First-principles data

Mg2PbSe2SnTe2 [P3m1], superlattice with 2/2 periodicity by r2SCAN → V/N 32.1 Å3/atom
NaCl-type MgSe by PET-OMat-S (machine-learned potential) → V/N 20.9 Å3/atom
Mo3NbTaTi [P2/m], superlattice with 1/1 periodicity by PBEsol → V/N 16.1 Å3/atom
Zn2Cd2S2SeTe [P-4], 2 + 2 superlattice by PBEsol → V/N 24.8 Å3/atom
CuNi [P-3m1], superlattice with 2/2 periodicity by PBEsol → V/N 10.8 Å3/atom
CuAu-ordered CuInS2 [P-4m2] by MS2 → V/N 21.3 Å3/atom; vs experiment: CuInS2 (I-42d): volume 21.20 Å³/atom (diffraction)
Au2MnRhS4 [P2], superlattice with 1/1 periodicity by HISS (remark: doubtful: the cell isn't fully relaxed) → V/N 18.1 Å3/atom
Ge2W [I4/mmm] by PBEsol → V/N 14.9 Å3/atom
IrMg2RuZn2 [Amm2], superlattice with 1/1 periodicity by PET-OMat-S (machine-learned potential) → V/N 15.1 Å3/atom
delafossite CoCuO2 [R-3m] by PBEsol → V/N 9.7 Å3/atom; vs experiment: volume 10.05 Å³/atom (diffraction)
La2Rh2B2CN [P4mm], 1 + 1 superlattice by r2SCAN → V/N 14.4 Å3/atom
Al3CuPt [P2/m], superlattice with 1/1 periodicity by PBEsol → V/N 15.3 Å3/atom
Bi2Eu2Sr [P-3m1] by PET-OMat-S (machine-learned potential) → V/N 39.4 Å3/atom
ordered BaLaCuSe1.5S1.5 [Pm], superlattice with 1/1 periodicity by PBEsol → V/N 26.8 Å3/atom
Ni3Ti2 [I4/mmm] by HSE06 → V/N 12.6 Å3/atom
Co6NiPt [P4/mmm], superlattice with 1/1 periodicity by EAM (force field) → V/N 11.6 Å3/atom
HfZrTeSe [Pm], 2 + 2 superlattice by HSE06 → V/N 22.2 Å3/atom
Al2CoFeIr2Mn2 [P-4m2] by PBEsol → V/N 12.4 Å3/atom
Zr8Rh2CuAg [Pmmm], 1 + 1 superlattice by r2SCAN → V/N 19.7 Å3/atom
CrPt2V [P4/mmm], superlattice with 1/1 periodicity by optB86b-vdW → V/N 13.7 Å3/atom
Ag3Sn [I4/mmm] by PET-OMat-S (machine-learned potential) → V/N 19.4 Å3/atom; vs experiment: Ag3Sn (Pmmn): volume 18.49 Å³/atom (diffraction)
CaPd2SiSn [I4mm] by HISS (remark: doubtful: it relaxed to a cell whose proportions differ from the given one's by over 8%) → V/N 20.0 Å3/atom
GaPd [Pm-3m] by MS2 → V/N 14.5 Å3/atom; vs experiment: GaPd (P213): volume 14.68 Å³/atom (295 K, diffraction)
CuPtW [P4/nmm] by r2SCAN → V/N 14.2 Å3/atom